First-principles data

Compound; Space group; System; Theory; Theoretical VBM–CBM gap [eV]; measured
Ca4PbO5; I4/m; -; r2SCAN+rVV10; 2.9; -
fcc Cu; -; [001], [110] shear strain component = +1.8%; HSEsol; 0.0; unstrained Cu (Fm-3m): band gap = 0 eV (a metal, no gap)
TiMo2Pt2Al3; P4mm; -; r2SCAN; 0.0; -
Nb-Pd compound NbPd2; No. 71; at a pressure of 4 GPa; HSE06; 0.0; -
Sn2PtS4Se2; No. 156; -; LDA; 0.3; -
PtN2; Pa-3; -; HISS; 3.6; -
CaRuZn2; P4/mmm; -; HSE12+SOC; 0.0; -
SbAlPAs; Cc; on the lattice of TlAlPAs; HSE06; 0.0; -
Mo3Co3Al2; R32; -; HSE06; 0.0; -
RbMgTeI; No. 156; -; DD-r2SCANH; 4.2; -
Ta-Ir compound TaIr; No. 123; ε_[100] = +1%, uniaxial; HSE06; 0.0; -
WNiCuAl; F-43m; -; HSE06; 0.0; -
Ir-Cu-Al compound Ir2CuAl; No. 99; -; HISS; 0.0; -
cubic double perovskite Ba2BiTaO6; -; -; DD-r2SCANH; 4.2; Ba2BiTaO6 (R-3): band gap = 3.2 eV (film, 40 nm, optical absorption)
Ba-Ir-Ru compound BaIr2Ru; No. 160; -; HSE06; 0.0; -
Re2SSe3; No. 164; -; HISS+SOC; 0.0; -
Ti5AlC2 (titanium aluminum carbide); No. 187; constrained to the Zr5AlC2 lattice; HSE06; 0.0; -
MgZnCd2Te4; Cm; +1.5% biaxial strain in the (010) plane; LDA; 1.0; -
InS; R3m; -; HSE06+D3(BJ); 1.7; InS (orthorhombic, Pnnm): band gap = 1.9 eV
Ca4NPTe; Cmcm; on the lattice of Ca4NAsTe; HSE06; 1.6; -
CsAuZnSe2; Cmme; -; HSE06; 2.7; -
KrCl2; No. 136; -; GW (G₀W₀@r2SCAN); 7.4; -
Ba3MoO6 (barium molybdenum oxide); No. 12; (001) plane strained biaxially by +1.5%, remaining dimensions unchanged; HSE06; 3.4; -
Au-Al compound Au2Al; No. 225; -; PBEsol; 0.0; Au2Al (phase not stated): band gap = 0 eV (metallic, no gap)